Calculated properties

CdB2I8 (P-3m1) by PBE+D3(BJ) => conduction-band effective mass 0.71 mₑ
θ-tantalum mononitride by PET-OMAD-S (machine-learned potential) (remark: without LO-TO splitting) => maximum zone-center phonon frequency (no LO-TO splitting) 534 cm-1
wurtzite aluminium antimonide, uniaxial [0001] strain of -1.5% by revPBE+D3(BJ) => calculated E_g^dir 1.018 eV; vs experimental value: unstrained AlSb (F-43m): smallest direct gap = 2.27 eV (300 K)
diamond-cubic Ge (Fd-3m) by DFT (PBEsol) => volume 22.8 A^3/atom; vs experimental value: volume = 22.63 Å³/atom (298 K, diffraction)